orthorhombic MgCdSe2(100) surface in Pmn2_1, orthorhombic, 8.5 Å film / PBEsol / mean NN distance 2.544 Å / slab thickness d between the centres of the outermost atoms 6.883 Å / separation of the closest pair of atoms 2.512 Å
arsenic (As), substitutional Se atom in a sheet, under +2% of biaxial strain in its plane, 1 in 32 / LDA / energy of substitution 0.75 eV
IrPtGeSi in Pmn21, (100) surface, 3.6 Å film / PBEsol / surface energy σ 1.38 J/m2
Sb2S3, sheet / HSE06@PBE / VBM depth below vacuum 5.85 eV
hexagonal Y2SSe2 in P-6m2, hexagonal, neutral Y vacancy (6-fold site), under -1% of biaxial strain in the (0001) plane (on the ordered crystal's own axes), 35-atom cell, from the pure elements / MACE-MPA-0 (machine-learned potential) / formation energy 5.99 eV
rhombohedral AgCrTe2 in R3m, rhombohedral, neutral antisite Te on the Cr sublattice, 28-atom cell / r2SCAN / net μ_spin per cell 19 μ_B / maximum spin magnetic moment on a single atom 3.294 μ_B
monoclinic W2SSe2Te in Cm, monoclinic, 2D sheet, 2 layers / r2SCAN+D3(BJ) (remark: doubtful) / VBM depth below vacuum 4.18 eV
trigonal copper iron selenide (CuFeSe2) in P3m1, trigonal, (11-20)-oriented surface, 5.9 Å film / PBE / electronic density of states near the Fermi level (within about 0.2 eV) 0.496 states/eV per atom / spin polarisation in the vicinity of the Fermi level 64.69 % / maximum spin magnetic moment on a single atom 2.543 μ_B
monoclinic SrSiN2(010) surface in P2_1/c, monoclinic, 3.6 Å film / PBEsol / VBM depth below vacuum 3.26 eV
zinc(II) selenide (ZnSe) / PBE / calculated largest Eg near the Fermi energy 1.140 eV / calculated highest occupied to lowest unoccupied eigenvalue gap 1.140 eV; vs experimental value: band gap = 2.82 eV
monoclinic Sn2GeSi3N8 in Pm, monoclinic / PET-OMat-S (machine-learned potential) / atomic volume 12.8 Å^3/atom
trigonal lithium hexafluorozirconate(10-10) surface, 4.3 Å film / LAK / calculated direct band gap 7.551 eV
rhombohedral Li2PtOsO6 in R-3, rhombohedral, Nb atom occupying an Os lattice site, 1 in 4 / PBE / a-axis length 5.150 Å / c 13.40 Å / avg. dopant–NN distance (6 neighbors) 1.973 Å / ΔV_atom/V_atom 0.911 %
tetragonal HfTiN2(110) surface in P4/mmm, tetragonal, 8.8 Å film / BLYP / electronic density of states near the Fermi level (within about 0.2 eV) 0.532 states/eV per atom
tetragonal Ni3Cu3Sb2 in P-4m2, tetragonal / r2SCAN / electronic density of states near the Fermi level (within about 0.4 eV) 0.471 states/eV per atom
EuGe2-type barium disilicide(11-20) surface, 6.1 Å film / LDA (remark: doubtful: it includes the strain energy of another functional's geometry) / surface energy σ 0.76 J/m2
Si2GeSn in R3m, (11-20) surface, 4.1 Å film, hydrogen-capped / PBE+D3 / VBM depth below vacuum 5.04 eV
BiTaTe4 in Pmn21, (100) surface, 7.8 Å film / PBEsol / electron affinity 4.34 eV
hexagonal ferrous selenide (FeSe) in P6_3mc, hexagonal, (10-10)-oriented surface, 13.5 Å film / PBE (remark: not the ground state) / surface energy σ -0.39 J/m2
orthorhombic platinum silicide(010) surface in Pnma, orthorhombic, 9.0 Å film / r2SCAN+rVV10 / WF 5.12 eV; vs experimental value: PtSi (Pnma): work function = 5.4 eV (approximate mid-value of reported values)
γ-iron(001) surface, 5.2 Å film / PBEsol (remark: not the ground state) / electronic density of states near the Fermi level (within about 0.2 eV) 0.968 states/eV per atom / spin polarisation in the vicinity of the Fermi level -42.15 % / maximum spin magnetic moment on a single atom 2.729 μ_B
Ir2P in Fm-3m / PBE / a-axis length 5.590 Å / crystal density 15.80 g/cm3 / mean NN distance 2.420 Å / separation of the closest pair of atoms 2.420 Å; vs experimental value: a = 5.546 Å (cubic), density = 16.163 g/cm³ (x-ray)
rhombohedral BaHfN2(11-20) surface in R3m, rhombohedral, 7.3 Å film / PBE / VBM depth below vacuum 2.93 eV
orthorhombic InAlAsSb in Pmm2, orthorhombic / PBEsol / Hill-averaged shear modulus GH 27.34 GPa / E_Hill 70.31 GPa
low quartz (silicon dioxide), neutral Si vacancy, 27-atom cell, O-rich / r2SCAN+D3(BJ)-ATM (remark: doubtful: it includes the strain energy of another functional's geometry) / formation energy 7.83 eV
trigonal Ga2AlP2As in P3m1, trigonal, neutral As vacancy, 24-atom cell / PBEsol / average nearest-neighbor outward relaxation at the defect site -0.213 Å / displacement d_max of the most displaced host atom 0.227 Å
elpasolite Cs2NaScF6 in Fm-3m / PBEsol / formation energy from the elements -3.34 eV per atom
monoclinic TiSnPtSe6 in Cm, monoclinic, 2D sheet, 1 layer / PBE+D3(BJ) / mean NN distance 2.548 Å / vertical distance between the top and bottom atoms 3.268 Å / a-axis length 3.698 Å / unit-cell edge length b 18.49 Å
alpha-germanium monosulfide, 2D sheet, 3 layers / LDA+SOC / calculated E_gap 1.27 eV; vs experimental value: GeS (Pnma): band gap = 1.6 eV (nanostructure, 60 layers, absorption edge)
hafnium trisulfide (HfS3), As atom occupying a S lattice site (4-fold site) in a sheet, 16.7% As / RPBE (remark: doubtful) / WF 5.46 eV
orthorhombic SnGeSi6O16 in Fmmm, orthorhombic / PBE+D3(BJ) (remark: doubtful: it includes the strain energy of another functional's geometry) / ΔH_mix relative to GeSi3O8 (Pmmm) and SnSi3O8 (Pmmm) -1.983 meV atom⁻¹
rutile SnO2 in P42/mnm, (100) surface, 4.8 Å film / PBEsol / calculated E_gap 1.88 eV; vs experimental value: bulk SnO2 (P42/mnm): band gap = 3.6 eV (bulk)